Q: What does r²SCAN+rVV10 give for a sheet of Pb5S2I6 in C2/m (3 layers) (remark: doubtful)?
A: The hole eff. mass (directional harmonic avg.) is 1.096 m_e.

Q: What does r2SCAN give for BaAl2S4 in P4/nbm, tetragonal (remark: doubtful)?
A: The hole eff. mass (directional harmonic avg.) is 0.908 m_e.

Task: estimate the r²SCAN+rVV10 result for BPSe4 in I-4.
Answer: hole eff. mass (directional harmonic avg.) 0.432 m_e

Task: estimate the r²SCAN+D3(BJ) result for ZrS3 in P21/m, monoclinic.
Answer: hole eff. mass (directional harmonic avg.) 0.709 m_e, Voigt–Reuss–Hill shear modulus 26.70 GPa, Hill Young's modulus EH 66.54 GPa and Hill-averaged Poisson ratio 0.246
When ZrS3 (P21/m) is measured, the hole mass is 0.87 m_e (along b, nano-ARPES).

Q: What does SOGGA give for SrTcO3 in C2/m?
A: The hole eff. mass (directional harmonic avg.) is 2.109 m_e.

Q: What does mTASK give for Hf2CN4 in P-3m1, trigonal?
A: The hole eff. mass (directional harmonic avg.) is 1.607 m_e.

Task: estimate the BLYP+U result for LaCmCl6 in P-6, hexagonal (remark: doubtful).
Answer: hole eff. mass (directional harmonic avg.) 1.763 m_e

Task: estimate the r²SCAN+D3(BJ) result for ordered W0.2Mo0.8S2 in Cm, monoclinic.
Answer: hole eff. mass (directional harmonic avg.) 0.703 m_e

Q: What does optB88-vdW give for CaSn2S3 in I4/mmm, tetragonal?
A: The hole eff. mass (directional harmonic avg.) is 0.115 m_e, the Voigt–Reuss–Hill shear modulus is 32.84 GPa, the Hill Young's modulus EH is 82.54 GPa, the C11 is 102.0 GPa and the C12 is 51.14 GPa.

Q: What does r2SCAN give for Cs2PbCl6 in P-3m1, trigonal (remark: doubtful)?
A: The hole eff. mass (directional harmonic avg.) is 2.478 m_e.

Task: estimate the rev-vdW-DF2 result for Ca4S3OCl4 in C2 (remark: doubtful).
Answer: hole eff. mass (directional harmonic avg.) 1.879 m_e

Task: estimate the r2SCAN result for Na3CuHg2Ge2S8 in C2, monoclinic.
Answer: hole eff. mass (directional harmonic avg.) 0.823 m_e and energy relative to the composition-weighted average of Na2HgGeS4 and Cu2HgGeS4 in their I-42m forms 24.83 meV/atom

Q: What does optPBE-vdW give for CsNiC2N2Br in I4/mmm?
A: The hole eff. mass (directional harmonic avg.) is 1.160 m_e and the max. atomic spin moment ms is 1.458 μ_B.

Task: estimate the optPBE-vdW result for Cs2ReFBr5 in I4mm, tetragonal (remark: not the ground state; doubtful).
Answer: hole eff. mass (directional harmonic avg.) 3.112 m_e

Q: What does r2SCAN give for HfTiPd4O12 in C2/m (remark: doubtful)?
A: The hole eff. mass (directional harmonic avg.) is 1.329 m_e.

Task: estimate the TASK result for Ga2GeTe in I-42d.
Answer: hole eff. mass (directional harmonic avg.) 0.139 m_e

Q: What does optB86b-vdW give for MgBeSi2AsP3 in P1, triclinic?
A: The hole eff. mass (directional harmonic avg.) is 0.351 m_e.

Q: What does r²SCAN+D3(BJ) give for a sheet of SbTeBr in P3m1 (1 layer) (remark: doubtful)?
A: The hole eff. mass (directional harmonic avg.) is 0.778 m_e.

Q: What does LDA give for a 2D slab of SnO2 in P-3m1, trigonal (2 layers) (remark: doubtful)?
A: The hole eff. mass (directional harmonic avg.) is 4.012 m_e.

Q: What does PBEsol give for BaIn2O4 in Fd-3m, cubic (remark: doubtful)?
A: The hole eff. mass (directional harmonic avg.) is 4.736 m_e.

Q: What does LDA give for a 2D slab of PbGeI4 in C2/m, monoclinic (3 layers) (remark: doubtful)?
A: The hole eff. mass (directional harmonic avg.) is 1.194 m_e.

Q: What does r²SCAN-L give for Zn4SeS2Te in I-4?
A: The hole eff. mass (directional harmonic avg.) is 0.381 m_e and the energy relative to the composition-weighted average of Zn4Se3Te and Zn4S3Te in their I-42m forms is -0.362 meV/atom.

Task: estimate the r²SCAN+rVV10 result for CsCuCdSeS in C2/m.
Answer: hole eff. mass (directional harmonic avg.) 1.334 m_e

Q: What does PBEsol give for Al3InAsSb3 in Cm?
A: The hole eff. mass (directional harmonic avg.) is 0.153 m_e, the Voigt–Reuss–Hill shear modulus is 28.44 GPa, the Hill Young's modulus EH is 72.70 GPa, the largest normal-mode wavenumber at the simulation cell's Brillouin-zone center is 335.4 cm⁻¹, the energy relative to the composition-weighted average of In4AsSb3 and Al4AsSb3 in their I-42m forms is 2.008 meV/atom and the Hill-averaged Poisson ratio is 0.278.